Compound  Space group  Case  experiment  Theory  Remark  Result
Ga2AlSbAs2  I-4m2  -  -  HSE06@PBE  -  theoretical Eg^dir 1.003 eV
TiC  F-43m, No. 216  in the SnC lattice  unstrained TiC (cubic, Fm-3m): shear modulus 182 GPa (293 K, polycrystal average from single-crystal data); unstrained TiC (fcc, Fm-3m): Young's modulus 451 GPa  DFT-PBEsol  -  Hill shear modulus 41.23 GPa; Young's modulus (Voigt–Reuss–Hill average) 102.4 GPa; C11 112.5 GPa; C12 42.68 GPa; C44 46.09 GPa
CuPt-ordered Ga₀.₅Al₀.₅As  -  -  -  PET-OMAD-S+D3(BJ) (machine-learned potential)  -  K0 71 GPa
KLaSn₂O₆  P4/mmm, No. 123  biaxial ε∥ = +1%, (110) plane  -  PET-OMat-S (machine-learned potential)  -  elastic strain energy 2.363 meV atom⁻¹; mean biaxial stress (tension positive) 2.688 GPa
Pb₄C₃Ge  P-4m2, No. 115  biaxial ε∥ = +3%, (001) plane  -  PBE+D3(BJ)  -  electronic DOS in a window of about ±0.2 eV centered on the Fermi energy 0.212 states/eV per atom
MgO  Fm-3m  -  band gap 7.6 eV  GW (G0W0@PBEsol)  -  theoretical Eg^dir 7.236 eV
WC-type NbN  -  +2.4% [1-100]/[11-20] shear strain  -  PET-OMat-S (machine-learned potential)  without LO-TO splitting  highest optical phonon frequency at Γ 531 cm⁻¹
Sr₂PbRuO₆  I4/m, No. 87  -  -  MACE-MPA-0 (machine-learned potential)  without LO-TO splitting  highest optical phonon frequency at Γ 470 cm⁻¹
Cs₂Tl₂Br₃Cl₃  Fmm2, No. 42  +0.8% axial strain in the [010] direction  -  r²SCAN0  -  theoretical Eg^dir 2.883 eV
211 MAX phase Zr₂AlC  -  +1% axial strain in the [0001] direction  -  DFT-r2SCAN  -  electronic DOS in a window of about ±0.2 eV centered on the Fermi energy 0.314 states/eV per atom; elastic strain energy 1.143 meV atom⁻¹; uniaxial normal stress (compression negative) 2.112 GPa
InY2AlN4  P3m1  +0.5% biaxial strain in the (0001) plane  -  HSE06@PBE  -  theoretical Eg^dir 2.067 eV
ordered Ta₀.₅Nb₀.₅P  P-6m2, No. 187  -  -  PET-OMat-S (machine-learned potential)  -  Hill shear modulus 120.4 GPa; Young's modulus (Voigt–Reuss–Hill average) 299.1 GPa; C11 278.4 GPa; C12 124.9 GPa; C13 131.1 GPa; C33 444.4 GPa
TaNbVN₃  P-6m2, No. 187  P-6m2-type order, 0% pairs of dissimilar atoms  -  DFT-r2SCAN  -  cell volume per atom 10 Å³/atom
HgCdSSe  P3m1, No. 156  -  -  Stillinger-Weber (force field)  without LO-TO splitting  highest optical phonon frequency at Γ 344 cm⁻¹
wurtzite GaAs  P63mc  -  GaAs (F-43m): volume 22.59 Å³/atom (diffraction)  DFT-PBE  -  cell volume per atom 24 Å³/atom
ordered MgS₀.₇₅Te₀.₂₅  Pm, No. 6  -  -  DFT-PBEsol  -  average electron effective mass 0.23 mₑ
Ca₂Ir₂O₅  Pbam, No. 55  -  -  DFT (LDA)  -  electronic DOS in a window of about ±0.4 eV centered on the Fermi energy 0.540 states/eV per atom
SnGe7Pb4  Cm  -  -  DFT (LDA)  -  cell volume per atom 27 Å³/atom
ZrSi4C3Ge2  P3m1  -  -  DFT (LDA)  doubtful: it includes the strain energy of another functional's geometry  formation enthalpy 0.0 eV atom⁻¹
Zr3SiO8  P4/mmm  -  -  DFT-r2SCAN  -  formation enthalpy -3.1 eV atom⁻¹
PbSi₄C₅  I-4, No. 82  -  -  DFT-PBEsol  -  average electron effective mass 0.34 mₑ
Sr₂HfTiO₆  Amm2, No. 38  +3% [001]/[100] shear strain  -  DFT-PBEsol  -  elastic strain energy 2.998 meV atom⁻¹; shear component of the stress tensor 2.474 GPa
GaBN₂  P3m1, No. 156  -  -  DFT-r2SCAN  -  hole effective mass mh* harmonically averaged over directions 0.694 mₑ
La₃Ge₂N₃O₄  Immm, No. 71  -  -  MACE-MPA-0 (machine-learned potential)  -  cell volume per atom 13 Å³/atom